| Formula | Symmetry | System | Theory | Remark | Result | observed |
|---|---|---|---|---|---|---|
| Nb2Pd4InGa | Pmmm | +6.75% shear strain between [001] and [100] | WC | - | density of electronic states g(E) within roughly 0.2 eV on either side of the Fermi level 0.660 states/eV per atom | - |
| AlW4Mo5 | P4/mmm | - | PBEsol | - | density of electronic states g(E) within roughly 0.2 eV on either side of the Fermi level 0.685 states/eV per atom | - |
| Ag8Al | I4/mmm | - | r2SCAN | doubtful | density of electronic states g(E) within roughly 0.2 eV on either side of the Fermi level 0.297 states/eV per atom | - |
| LaRuGe3 | I4mm | - | optB88-vdW | - | density of electronic states g(E) within roughly 0.2 eV on either side of the Fermi level 0.414 states/eV per atom | - |
| CsCl-type iron monoaluminide | - | +1% uniaxial strain along [110] | HISS | doubtful: the cells may be in different spin or electronic states, so their differences needn't come from the stated change | density of electronic states g(E) within roughly 0.2 eV on either side of the Fermi level 0.490 states/eV per atom; spin polarization P close to the Fermi level -51.66 %; maximum site-projected spin moment 2.195 μ_B | unstrained FeAl (Pm-3m): ordered moment = 0 μB (for Fe) |
| BSe | F-43m | - | rev-vdW-DF2 | - | density of electronic states g(E) within roughly 0.2 eV on either side of the Fermi level 0.829 states/eV per atom; Fermi-surface average of vF 6.313 10⁵ m/s; E − E(R-3m) 1074 meV/atom | - |
| MgCo4Zn3 | P4/mmm | - | PBEsol+SOC | - | density of electronic states g(E) within roughly 0.2 eV on either side of the Fermi level 1.376 states/eV per atom; maximum site-projected spin moment 1.348 μ_B; maximum absolute local orbital moment 0.111 μ_B | - |
| NiCuAl | Imma | at 4.5 GPa | HISS | - | density of electronic states g(E) within roughly 0.2 eV on either side of the Fermi level 0.338 states/eV per atom | - |
| Sc4AsO4 | I4/m | - | r2SCAN | - | density of electronic states g(E) within roughly 0.2 eV on either side of the Fermi level 0.257 states/eV per atom | - |
| CoCuIn | I4mm | at 8 GPa | r2SCAN+rVV10 | - | density of electronic states g(E) within roughly 0.2 eV on either side of the Fermi level 0.466 states/eV per atom; Fermi-surface average of vF 4.038 10⁵ m/s | - |
| MgSn2HgSe4 | P2/m | - | PBEsol | - | density of electronic states g(E) within roughly 0.2 eV on either side of the Fermi level 0.227 states/eV per atom | - |
| V4MoIr5 | P4/mmm | - | TM | - | density of electronic states g(E) within roughly 0.2 eV on either side of the Fermi level 1.001 states/eV per atom | - |
| In2AlTe4 | I-4 | - | PBEsol | - | density of electronic states g(E) within roughly 0.2 eV on either side of the Fermi level 0.362 states/eV per atom | - |
| VCr7 | P4/mmm | - | r2SCAN | - | density of electronic states g(E) within roughly 0.2 eV on either side of the Fermi level 0.506 states/eV per atom; isotropic shear modulus μ (Hill approximation) 129.0 GPa; isotropic Young's modulus in the Voigt–Reuss–Hill (VRH) scheme 333.8 GPa; single-crystal elastic constant C11 429.7 GPa; single-crystal elastic constant C12 231.6 GPa; single-crystal elastic constant C13 144.5 GPa | - |
| L21 MnCo2Si | - | - | HSE06 | - | density of electronic states g(E) within roughly 0.2 eV on either side of the Fermi level 0.204 states/eV per atom; spin polarization P close to the Fermi level 66.04 %; maximum site-projected spin moment 3.435 μ_B | ordered moment = 3.57 μB (Heusler, for Mn) |
| Ta5Mo2 | C2/m | - | HSE06 | - | density of electronic states g(E) within roughly 0.2 eV on either side of the Fermi level 0.681 states/eV per atom; isotropic shear modulus μ (Hill approximation) 88.60 GPa; isotropic Young's modulus in the Voigt–Reuss–Hill (VRH) scheme 234.7 GPa; VRH Poisson's ratio 0.325; polycrystalline longitudinal elastic wave velocity vl 4.753 km s⁻¹; polycrystalline shear wave velocity 2.423 km s⁻¹ | - |